DFT results

At the DFT-LDA level, Sr2Pb4O4BrCl3 [P1] (-1% biaxial strain in the (001) plane) shows a computed smallest direct gap of 2.308 eV.
At the HISS level, C10F8 [P21/c] shows a computed smallest direct gap of 4.266 eV.
According to HSE06+D3(BJ), ZnS2C2Se6F6 [R-3] has a computed smallest direct gap of 0.733 eV.
According to HSE06 hybrid DFT, Sr2Ta2O7 [Cmc21] has a computed smallest direct gap of 4.403 eV. Experiment gives Sr2Ta2O7 (Cmcm) a band gap of 4.6 eV (powder).
At the DD-r2SCANH level, SnGeSi2O8 [Pm] shows a computed smallest direct gap of 5.610 eV.
At the DD-RSH-CAM level, 36H-SiC (+4.5% shear strain between [0001] and [11-20]) shows a computed smallest direct gap of 3.977 eV. In the lab, unstrained SiC (3C, F-43m) shows a smallest direct gap of 5.8 eV (X5v-X1c critical point transition, assigned with band calculation, reflectivity).
At the HSE06 hybrid DFT level, Cu2SnSe2Te [Cmc21] (at 0.5 GPa) shows a computed smallest direct gap of 0.475 eV.
According to DD-RSH-CAM, Y2ZnSnO6 [C2/m] (at 7.5 GPa) has a computed smallest direct gap of 5.998 eV and a median energy of the optical transitions of 12.02 eV.
At the DFT (PBEsol) level, CaF2 [Fm-3m] (+1.5% biaxial strain in the (110) plane) shows a computed smallest direct gap of 7.354 eV. When unstrained CaF2 (fluorite, Fm-3m) is measured, the smallest direct gap is 11.7 eV (single crystal, Γ15-Γ1 interband transition, above exciton peak, reflection spectra).
At the HSE06 hybrid DFT level, CaGeBr6 [Fm-3m] shows a computed smallest direct gap of 0.970 eV.
At the HSE06 hybrid DFT level, Sn2ZrPbO6 [P4mm] (at 5 GPa) shows a computed smallest direct gap of 3.303 eV.
At the HSE06 hybrid DFT level, beta-PbO [Pbcm] (+3.6% biaxial strain in the (100) plane) shows a computed smallest direct gap of 3.274 eV. In experiments on unstrained PbO (P4/nmm), the smallest direct gap is 2.84 eV (300 K, optical absorption).
At the HSE06+D3 level, CBr3F3Ge [C2/m] (at 1 GPa) shows a computed smallest direct gap of 4.776 eV and a hole mass (harmonic mean over directions) of 1.780 m_e.
At the HSEsol level, C8H9NSe [P-1] (+1.5% biaxial strain in the (001) plane) shows a computed smallest direct gap of 2.858 eV.
At the GW (G0W0@PBEsol) level, ordered Zr0.75Ti0.25O2 [P-43m] (at 7.5 GPa) shows a computed smallest direct gap of 5.482 eV.
According to GW (G0W0@HSE06), PNS2Cl6 [Immm] has a computed smallest direct gap of 4.679 eV.
At the DD-r2SCANH+SOC level, ScInS2 [P63/mmc] (+0.5% biaxial strain in the (10-10) plane) shows a computed smallest direct gap of 2.359 eV.
According to M06-SX, CuHgScTe3 [Cm] has a computed smallest direct gap of 1.873 eV.
According to revM06, Pb8S5SeTe2 [P2/m] has a computed smallest direct gap of 2.058 eV.
According to r2SCAN+D3(BJ), SnH2F2 [C2/c] (at 2 GPa) (remark: doubtful) has a computed smallest direct gap of 5.528 eV.
At the DFT (PBEsol) level, Ga3Al2P2Sb3 [I-4m2] (+3% shear strain between [110] and [001]) shows a computed smallest direct gap of 0.159 eV.
According to HSE06 hybrid DFT, Ba3Sr2PbO6 [C2] has a computed smallest direct gap of 3.804 eV.
According to r2SCAN0, Cs2TlCl5 [I4mm] (-0.75% uniaxial strain along [110]) has a computed smallest direct gap of 4.618 eV, an energy relative to the unstrained cell of 0.108 meV/atom and a uniaxial stress, positive in tension of -0.079 GPa.
At the HSE06 hybrid DFT level, Sr3In2O6 [I4/mmm] (+0.75% biaxial strain in the (001) plane) shows a computed smallest direct gap of 2.970 eV.
At the HSE06 hybrid DFT level, ScInPbCl6 [P312] (+1.5% uniaxial strain along [0001]) shows a computed smallest direct gap of 4.475 eV.
At the r2SCAN meta-GGA level, Ti2SnS6 [P-3m1] shows a computed smallest direct gap of 0.735 eV.
At the HSE06+D3(BJ) level, CaS2C2O6F6 [R-3] shows a computed smallest direct gap of 8.697 eV.
According to optB88-vdW, C12O12Ru4S4 [I-43m] (at 4.5 GPa) has a computed smallest direct gap of 2.634 eV.
According to evGW@r2SCAN, CsK2I3 [P-3m1] has a computed smallest direct gap of 7.085 eV.
According to B3PW91, Ca3N2 [P-3m1] has a computed smallest direct gap of 3.382 eV. As measured, Ca3N2 (α, anti-bixbyite, Ia-3) has a band gap of 1.55 eV.
At the r2SCAN+rVV10 level, alpha-MoO3 (-0.8% biaxial strain in the (100) plane) shows a computed smallest direct gap of 3.020 eV. Measurements on MoO3 (orthorhombic alpha-MoO3, Pnma) find a smallest direct gap of 3.2 eV (nanostructure, diffuse reflectance spectroscopy).
According to DFT (PBEsol), Na4GaCl5 [C2/m] has a computed smallest direct gap of 3.811 eV.